Task: estimate the MN12-L result for rock-salt magnesium selenide (space group #225) (+4.5% biaxial strain in the (110) plane, other dimensions held).
Answer: calculated bandgap energy 2.77 eV
As measured, unstrained MgSe (zincblende, F-43m) has a band gap of 4.0 eV.

Q: What does PBEsol give for WSrS4 (space group #88)?
A: The K_0 is 38 GPa.

Q: What does MS-B86bl give for BeZnCd2SeTe3 (space group Amm2)?
A: The average volume per atom is 28.8 A^3/atom.

Task: estimate the LDA result for Hg2Br3I (space group #8).
Answer: heat of formation -0.68 eV/atom

Q: What does PET-OMat-S (machine-learned potential) give for CoIrRuNb (space group #47)?
A: The heat of formation is -0.30 eV/atom.

Task: estimate the LDA result for VNi (space group P21/m).
Answer: average volume per atom 11.1 A^3/atom

Task: estimate the PBEsol result for Os2TbSi2 (space group #139).
Answer: unit cell dimension a 4.108 Å, unit-cell parameter c 9.667 Å, crystal density 12.12 g/cc and nearest-neighbor distance averaged over all atoms 2.533 Å
Measurements on it find a = 4.134, c = 9.725 Å.

Task: estimate the WC result for CdZnHg2Se3Te (space group Cm).
Answer: average volume per atom 29.3 A^3/atom

Q: What does HSE06 give for Au3Fe (space group #59)?
A: The calculated bandgap energy is 0.00 eV.

Q: What does MACE-MPA-0 (machine-learned potential) give for ZnMgO2 (space group #122)?
A: The Γ-point frequency of the computational cell's topmost phonon branch is 503.0 1/cm.

Task: estimate the r2SCAN+rVV10 result for Li2TaBiO6 (space group R3).
Answer: heat of formation -2.17 eV/atom

Task: estimate the r2SCAN result for Ge5Si3 (space group #6).
Answer: average volume per atom 21.7 A^3/atom

Task: estimate the HSE06 result for chalcopyrite magnesium germanium phosphide.
Answer: unit cell dimension a 5.762 Å, unit-cell parameter c 10.62 Å, crystal density 2.994 g/cc, nearest-neighbor distance averaged over all atoms 2.383 Å, shortest bond length from Ge to its first coordination sphere 2.331 Å and largest Ge–ligand distance in the first coordination shell 2.331 Å
In experiments on MgGeP2 (sphalerite, F-43m), the density is 2.92 g/cm³ (298 K, X-ray).

Task: estimate the HSE06 result for TaTiZn4 (space group Pmmm).
Answer: calculated bandgap energy 0.00 eV

Task: estimate the HISS result for RuTi2Ta (space group #123) (on the lattice of ZrTi2Ru).
Answer: density of states within about 0.2 eV of the Fermi energy 0.658 states/eV per atom and Fermi velocity averaged over the Fermi surface 4.059 10⁵ m/s

Task: estimate the GFN1-xTB (tight binding) result for W (space group Pm-3n) (+2.4% biaxial strain in the (110) plane).
Answer: average volume per atom 18.1 A^3/atom
Measurements on unstrained W (Pm-3n) find a volume of 16.42 Å³/atom (diffraction).